Bi$_{2}$Ge$_{2}$TeSe$_{4}$ (space group P$\bar{3}$m1); r2SCAN+D4; atomic volume 27.1 A^3/atom
NaH$_{2}$AsO$_{4}$·H$_{2}$O (space group P2$_{1}$/m); r2SCAN+rVV10; atomic volume 10.0 A^3/atom; vs expt.: volume = 10.66 Å³/atom (diffraction)
Co9O10 (space group P2); r2SCAN+U; atomic volume 12.4 A^3/atom
neodymium orthoantimonate (NdSbO$_{4}$) (space group P2$_{1}$/c); r2SCAN+rVV10; atomic volume 13.2 A^3/atom
VIBr$_{2}$ (space group Ama2); r2SCAN+rVV10; atomic volume 30.5 A^3/atom
CuAgRb$_{2}$F$_{6}$ (space group P4/mmm); DFT (r2SCAN); atomic volume 15.2 A^3/atom
Y12Ni6In (space group Im-3); DFT (r2SCAN); atomic volume 24.3 A^3/atom
CoTaB$_{2}$ (space group Pnma); DFT (PBE); atomic volume 9.6 A^3/atom
Na8SnO6 (space group R-3); r2SCAN+rVV10; atomic volume 12.5 A^3/atom
Co$_{6}$LiP$_{4}$ (space group P$\bar{6}$m2); DFT (r2SCAN); atomic volume 11.0 A^3/atom
AgNi$_{2}$Mg$_{2}$Gd$_{4}$ (space group Cmmm); DFT (r2SCAN); atomic volume 24.4 A^3/atom
Be$_{2}$BO$_{3}$F (space group R$\bar{3}$c); DFT (PBE); atomic volume 10.4 A^3/atom; vs expt.: volume = 10.16 Å³/atom (153 K, diffraction)
LiNi2FeO4 (space group P2/c); hybrid DFT (HSE06); atomic volume 9.0 A^3/atom
Li2PtO3 (space group C2/m); r2SCANh; atomic volume 9.2 A^3/atom
Tl$_{2}$SbF$_{5}$ (space group Cmcm); DFT (r2SCAN); atomic volume 18.8 A^3/atom
rock-salt barium oxide (space group Fm$\bar{3}$m); DFT (r2SCAN); atomic volume 21.3 A^3/atom
Ruddlesden-Popper ZrBa$_{2}$S$_{4}$; r2SCAN+rVV10; atomic volume 27.7 A^3/atom
Ta$_{2}$S (space group P$\bar{3}$m1); r2SCAN+rVV10; atomic volume 18.6 A^3/atom; vs expt.: Ta2S (Pbcm): volume = 17.35 Å³/atom (diffraction)
half-Heusler BiMgLi; DFT (r2SCAN); atomic volume 25.9 A^3/atom
magnesium ferrite (MgFe$_{2}$O$_{4}$) (space group P2$_{1}$/c); r2SCAN+U; atomic volume 9.9 A^3/atom; vs expt.: MgFe2O4 (P4122): volume = 9.98 Å³/atom (diffraction)
BiAgSr (space group P6$_{3}$/mmc); DFT (r2SCAN); atomic volume 30.3 A^3/atom; vs expt.: volume = 29.10 Å³/atom (diffraction)
PtMn$_{2}$ (space group Pnma); DFT (r2SCAN); atomic volume 14.7 A^3/atom
Bi$_{2}$Cd$_{2}$K (space group Pnma), NSP calculation; DFT (r2SCAN); atomic volume 33.0 A^3/atom
AlSn2PO6 (space group P-31c); DFT (r2SCAN); atomic volume 14.2 A^3/atom